Within r2SCAN+rVV10, W3MoO8 (P-6m2) is found to have a V/N of 11.3 Å³/atom.
Within PET-OMat-S (machine-learned potential), Cu2Co2PAs (P4mm) is found to have a V/N of 12.3 Å³/atom.
ZnHgS2 (P-4m2) (+1.5% uniaxial strain along [100]) was studied in DFT-PBEsol, where its V/N equals 22.2 Å³/atom.
Within PBE+D3(BJ), trigonal GeSSe (P3m1) is found to have a V/N of 20.8 Å³/atom.
Within DFT-PBE, monoclinic NiFeMn2 (P2/m) (-0.8% biaxial strain in the (001) plane) (remark: doubtful) is found to have a V/N of 11.2 Å³/atom.
tetragonal Ti2CaSrO6 (P4mm) (+3.6% biaxial strain in the (001) plane) was studied in DFT-PBEsol, where its V/N equals 12.1 Å³/atom.
Within revTPSS, orthorhombic Nb7TaC8 (Fmm2) is found to have a V/N of 11.5 Å³/atom.
trigonal Ti2Cr2C3Si (P3m1) was studied in DFT (LDA), where its V/N equals 10.0 Å³/atom.
BeSiAs2 (R3m) was studied in revTPSS, where its V/N equals 19.0 Å³/atom.
Within DFT-PBE, tetragonal ZnHgBa2O4 (P4/mmm) (+1% biaxial strain in the (001) plane) is found to have a V/N of 19.6 Å³/atom.
Within LAK, body-centered cubic W is found to have a V/N of 16.2 Å³/atom. In the lab, it shows a volume of 15.85 Å³/atom (298 K, diffraction).
GeTiSe4 (Cmmm) was studied in DFT-PBE, where its V/N equals 23.8 Å³/atom.
Within DFT (LDA), α-TiO (C2/m) (+1% biaxial strain in the (001) plane) is found to have a V/N of 10.3 Å³/atom. In experiments on unstrained TiO (C2/m), the volume is 10.80 Å³/atom (diffraction).
orthorhombic Zn3Mg2O5 (Imm2) (+1% biaxial strain in the (001) plane) was studied in DFT (r2SCAN), where its V/N equals 11.9 Å³/atom.
monoclinic SiGe5N8 (Pm) was studied in r2SCAN+D3(BJ)-ATM, where its V/N equals 11.9 Å³/atom.
GaAl2 (I4/mmm) (at 7.5 GPa) was studied in DFT-PBEsol, where its V/N equals 15.1 Å³/atom.
Within PET-OMAD-S+D3(BJ) (machine-learned potential), monoclinic Zn2CdMgSe4 (Pm) is found to have a V/N of 23.9 Å³/atom.
Within PET-OMAD-S (machine-learned potential), rhombohedral KNbO3 (R3m) is found to have a V/N of 12.9 Å³/atom. As measured, KNbO3 (P4mm) has a volume of 12.98 Å³/atom (diffraction).
Within PET-OMAD-S (machine-learned potential), tetragonal AlRu2Ta (P4/mmm) (+0.75% uniaxial strain along [100]) is found to have a V/N of 14.4 Å³/atom.
trigonal ScLaO3 (P3m1) was studied in DFT (LDA), where its V/N equals 13.1 Å³/atom. As measured, ScLaO3 (Pnma) has a volume of 13.31 Å³/atom (diffraction).
Within SevenNet-l3i5 (machine-learned potential), tetragonal SnHfO4 (P-4m2) is found to have a V/N of 11.7 Å³/atom.
orthorhombic Al3As2Sb (Imm2) was studied in MACE-MPA-0 (machine-learned potential), where its V/N equals 25.2 Å³/atom.
Within Buckingham (force field), orthorhombic TiO2 (Pnma) (remark: doubtful: it relaxed to a cell whose proportions differ from the given one's by over 8%) is found to have a V/N of 17.2 Å³/atom. In the lab, TiO2 (P42/mnm) shows a volume of 10.40 Å³/atom (diffraction).
Within rev-vdW-DF2, trigonal GeSc4Te7 (P-3m1) is found to have a V/N of 29.2 Å³/atom.